Calculated properties

At the HSE06 level, the (11-20) surface of Rb2O (R-3m) (6.3 Å film) (remark: doubtful: the cells may differ in a second way, such as a distortion that only some of them made, so their differences needn't come from the stated change) shows a calculated E_g (direct) of 1.225 eV. At the HSE06 level, the monoclinic Ge2SeSnTe2 (010) surface (Cm) (film 8.3 angstroms in thickness) shows a calculated E_g (direct) of 0.707 eV. At the HISS level, an atomically thin sheet of monoclinic Ga2Te5 (C2/m) (thickness 1 layer) shows a calculated E_g (direct) of 1.895 eV. Measurements on Ga2Te5 (I4/m) find a smallest direct gap of 1.36 eV (film, optical absorption corrected for scattering). According to LDA, orthorhombic AlGa2N2P (Imm2) (remark: doubtful: the gap is so narrow that the bands may be crossed or inverted) has a calculated E_g (direct) of 0.201 eV. At the HSE06 level, the orthorhombic Cu2S3Sn (010) surface (Fdd2) (film 11.4 angstroms in thickness) shows a calculated E_g (direct) of 0.969 eV. At the HSE06+D3 level, an atomically thin sheet of rhombohedral As2Te3 (layer count 2) shows a calculated E_g (direct) of 0.850 eV and a direction-averaged hole mass m_h (harmonic mean) of 0.260 m0. In experiments on bulk As2Te3 (C2/m), the band gap is 1.0 eV (298 K). According to HSE06, monoclinic GeIn2Te6 (C2/c) has a calculated E_g (direct) of 1.212 eV and a direction-averaged hole mass m_h (harmonic mean) of 0.827 m0. At the HSE06 level, the orthorhombic AgBiF2S (100) surface (Cmcm) (film 7.6 angstroms in thickness) shows a calculated E_g (direct) of 3.955 eV. According to HSE12s, the monoclinic F6SbTl (100) surface (C2/m) (film 3.8 angstroms in thickness) has a calculated E_g (direct) of 6.351 eV. According to HSE06, the (110) surface of alpha-PbO2-type SnO2 (Pbcn) (3.7 Å film) has a calculated E_g (direct) of 3.549 eV. In experiments on SnO2 (Pbcn), the band gap is 3.74 eV (film, optical transmission). At the mBEEF level, trigonal BiFS (P3m1) shows a calculated E_g (direct) of 1.861 eV. At the r2SCAN level, the hexagonal CuSbYb (11-20) surface (P63mc) (film 6.7 angstroms in thickness) (remark: doubtful: the gap is so narrow that the bands may be crossed or inverted; 4f levels left out) shows a calculated E_g (direct) of 0.273 eV. At the WC level, the (010) surface of CsCNSe (Pnma) (6.3 Å film) shows a calculated E_g (direct) of 4.164 eV. According to HISS, the (110) surface of Ti2RuNiSb2 (I-42d) (8.5 Å film) has a calculated E_g (direct) of 0.881 eV. At the HSE06 level, the trigonal Br6CsPbTl (11-20) surface (P312) (film 7.5 angstroms in thickness) shows a calculated E_g (direct) of 2.975 eV. At the HSE06 level, the rhombohedral Hg2Se3Te2Zn3 (11-20) surface (R3m) (film 4.2 angstroms in thickness) shows a calculated E_g (direct) of 2.583 eV. At the PBEsol level, the trigonal Br6HgRbSc (11-20) surface (P312) (film 10.6 angstroms in thickness) shows a calculated E_g (direct) of 2.056 eV. According to r2SCAN, the rhombohedral CsLuTe2 (11-20) surface (R-3m) (film 8.8 angstroms in thickness) has a calculated E_g (direct) of 2.089 eV. According to r2SCAN, monoclinic F4Zr (P21/c) has a calculated E_g (direct) of 6.258 eV. According to HSEsol, the (010) surface of SrPb4Se5 (Immm) (6.1 Å film) has a calculated E_g (direct) of 1.758 eV. At the HSEsol level, the monoclinic AgInMg2S4 (010) surface (Cm) (film 6.1 angstroms in thickness) shows a calculated E_g (direct) of 2.046 eV. At the HSE06 level, the orthorhombic ordered Hg0.5Zn0.5S (010) surface (Pmc21) (film 6.9 angstroms in thickness) shows a calculated E_g (direct) of 2.288 eV. According to r²SCAN+rVV10, the trigonal NiPt2Si3Ti3 (11-20) surface (P3m1) (film 4.1 angstroms in thickness) (remark: doubtful: the gap is so narrow that the bands may be crossed or inverted) has a calculated E_g (direct) of 0.156 eV. According to PBEsol+D3(BJ), a sheet of Ga6Te5Se (Cm) (1 layer) has a calculated E_g (direct) of 1.507 eV.